Computed values

ordered KCl0.5Br0.5 (space group P-1, triclinic) by LAK -> theoretical VBM–CBM gap 5.12 eV
ordered SnS1.25Se0.75 (space group Pm, monoclinic), Pm configuration, 33% heteroatomic pairs by PBE+D3(BJ) -> energy per atom referenced to the Pm-ordered phase with 50% unlike pairs 2.611 meV/atom
ZnCd3S3Se (space group Pm, monoclinic), [010] axis strained uniaxially by +0.75% by LDA -> atomic volume 23.2 Å³ per atom
rutile niobium dioxide (space group P42/mnm, tetragonal), 3 GPa by r²SCAN -> atomic volume 11.6 Å³ per atom [experiment: NbO2 (I41/a) at ambient pressure: volume = 11.68 Å³/atom (diffraction)]
In3BN4 (space group P3m1) by LDA (remark: doubtful: the gap is so narrow that the bands may be inverted) -> hole effective mass mh* harmonically averaged over directions 0.145 m0
InGaO3 (space group P63/mmc, hexagonal) by GGA-PBE -> CBM effective mass 0.18 m0
Ta2LuYO8 (space group P2, monoclinic) by GGA-PBEsol -> theoretical Eg (direct) 4.368 eV
zirconium nitride (space group P63/mmc, hexagonal), [0001] axis strained uniaxially by -1% by GGA-PBEsol -> average transverse strain 0.195 %
CuHFCl (space group R3m, rhombohedral), (0001) biaxial strain, ε = +1% by LDA -> atomic volume 15.6 Å³ per atom
Sn2LaKO6 (space group P4/mmm, tetragonal) by PBE+D3 -> CBM effective mass 0.19 m0
PbSi3C2Ge2 (space group Amm2) by MS2 (remark: doubtful: it includes the strain energy of another functional's geometry) -> ΔHf 0.56 eV/atom
cubic BaZrO3 (space group Pm-3m), at 3 GPa by rigid-ion Morse (force field) -> minimum optical phonon frequency ω_min at the Γ point (imaginary modes negative) 138.6 cm^-1